DFT results

When CsFe(CO₃)₂ [R3̄, no. 148] is calculated with DFT-HSE06, the cell volume per atom is 14.2 Å³ per atom. When Fe₃Ni₅Si₆B₂ [P1, no. 1] is calculated with DFT-r2SCAN, the cell volume per atom is 10.2 Å³ per atom. We ran DFT-r2SCAN on MgSiO2(OH)2 [P21/c] and found that its ion-clamped dielectric constant (r²SCAN) is 3.05. We ran r2SCAN+rVV10 on Rb2MoO2S2 [C2/c] and found that its density is 3.51 g/cm³, its formation energy with respect to competing phases is -10 meV per atom and its cohesive energy of the solid is 4.52 eV/atom. When CsMgVO4 [F-43m] is calculated with DFT-HSE06, the theoretical band-gap energy is 5.35 eV. When Rh₂VIn [Fm3̄m, no. 225] is calculated with DFT-PBE, the density is 9.94 g/cm³, the cohesive energy of the solid is 5.05 eV/atom and the total DOS at the Fermi energy is 1.71 per eV per atom. When Th₂Bi [I4/mmm, no. 139] is calculated with r2SCAN+rVV10, the density is 11.79 g/cm³, the cohesive energy of the solid is 5.65 eV/atom and the total DOS at the Fermi energy is 0.71 per eV per atom. We ran DFT-r2SCAN on Sr3CdPb2 [P-3m1] and found that its cell volume per atom is 33.7 Å³ per atom. When sylvanite AgAuTe₄ is calculated with vdW-DF3-opt2, the density is 8.08 g/cm³, the formation energy with respect to competing phases is -12 meV per atom and the total DOS at the Fermi energy is 0.15 per eV per atom. When AgAuTe4 (P2/c) is measured, the density is 8.16 g/cm³ (sylvanite). When Nb₅VSi₂ [I4/mcm, no. 140] (spin-restricted) is calculated with DFT-r2SCAN, the cell volume per atom is 16.6 Å³ per atom. When LaMn₂Si₂ [I4/mmm, no. 139] is calculated with DFT-PBE, the maximum local moment m_max is 1.88 Bohr magnetons, the saturation magnetisation μ_0M_s is 0.00 T, the magnitude of the spin polarization at the Fermi level is 0.0 % and the magnetic energy difference ΔE = E_other − E_FM (lowest-energy other order) is -7 meV per magnetic atom. In experiments on it, the ordered moment is 2.74 μB (for Mn, 4.2 K, neutron powder diffraction) and the net moment is 0.688 μB/atom (give or take 0.08, the ferromagnetic component of a canted order, at 3 K, by neutron diffraction, on a powder). When NaCrH₄ [P2₁, no. 4] is calculated with DFT-r2SCAN, the cell volume per atom is 8.8 Å³ per atom. We ran HSEsol on LiBaBr₃ [P6₃/m, no. 176] and found that its magnetic moment is 0.00 μB/atom. We ran DFT-PBE on CePd₄Al₈ [I4/mmm, no. 139] and found that its maximum local moment m_max is 0.70 Bohr magnetons, its saturation magnetisation μ_0M_s is 0.00 T, its magnitude of the spin polarization at the Fermi level is 0.0 % and its magnetic energy difference ΔE = E_other − E_FM (lowest-energy other order) is -1 meV per magnetic atom. We ran r2SCAN+rVV10 on AgScP₂Se₆ [P3̄1c, no. 163] and found that its reaction energy ΔE_rxn for decomposition releasing Se(s) is 0.27 eV per Se atom and its mass of selenium liberated in step 1 relative to initial sample mass is 49.0 %. When Ho₃Ir₂Cu₄Si₆ [I4/mmm, no. 139] is calculated with DFT-r2SCAN, the ΔH_f is -0.81 eV/atom. We ran r2SCAN+rVV10 on CsRh₂Sb₂ [I4/mmm, no. 139] and found that its cell volume per atom is 27.3 Å³ per atom. When Ra2VSi2O7Cl [P4bm] is calculated with r2SCAN+U, the incompressibility is 95 GPa. We ran r2SCAN+U on CsMn₃O₄ [P6̄2c, no. 190] and found that its magnetic moment is 0.50 μB/atom. When AgCrSe₂ (silver chromium diselenide) [R3̄m, no. 166] is calculated with r2SCAN+rVV10, the cell volume per atom is 19.6 Å³ per atom. In the lab, AgCrSe2 (R3m) shows a volume of 20.74 Å³/atom (300 K, diffraction). We ran r2SCAN+U on quadruple perovskite GdCu₃Fe₄O₁₂ and found that its cell volume per atom is 10.1 Å³ per atom. In the lab, it shows a volume of 9.85 Å³/atom (300 K, diffraction). We ran PBEsol+DMFT at 600 K with a fixed double counting, paramagnetic on LuCo₅ [P6/mmm, no. 191] (double counting: fixed, kelvin: 600) and found that its DMFT bandgap E_g in the PM phase is 0.0 eV, its m*/m_DFT from DMFT is 2.2, its Sommerfeld coefficient γ per formula unit from DMFT is 84.5 mJ/(mol K²), its maximum persistent local magnetic moment along one axis in the paramagnetic state (DMFT) is 0.7 Bohr magnetons and its largest unscreened (instantaneous) local moment along one axis within DMFT is 1.58 Bohr magnetons. We ran DFT-r2SCAN on β-BaZr(PO₄)₂ and found that its magnetic moment is 0.00 μB/atom. We ran DFT-HSE06 on hexagonal mercuric oxide [P3₁21, no. 152] and found that its theoretical minimum direct energy gap is 2.61 eV. When Rh₂OsO₆ [P4₂/mnm, no. 136] is calculated with DFT-r2SCAN, the cell volume per atom is 10.5 Å³ per atom. We ran DFT-r2SCAN on SrNbN₂ [P4/nmm, no. 129] and found that its ΔH_f is -1.15 eV/atom. We ran DFT-r2SCAN on TiOI [Pmmn, no. 59] (remark: the magnetic order is undecided) and found that its magnetic moment is 0.33 μB/atom. We ran DFT-r2SCAN on KCuTe [P6₃/mmc, no. 194] and found that its ΔH_f is -0.71 eV/atom. We ran DFT-r2SCAN on BaMgTl [P6₃/mmc, no. 194] and found that its shear modulus μ is 18 GPa and its E is 43 GPa. When Ca₃Si₂P₄ [P2₁/c, no. 14] is calculated with DFT-r2SCAN, the density is 2.53 g/cm³, the formation energy with respect to competing phases is -67 meV per atom and the cohesive energy of the solid is 4.28 eV/atom. We ran r2SCAN+rVV10 on NiCr₂S₂Cl₄ [P1̄, no. 2] and found that its formation energy with respect to competing phases is 62 meV per atom. We ran DFT-r2SCAN on Ni₆IrCu [I4₁/amd, no. 141] and found that its cell volume per atom is 11.2 Å³ per atom.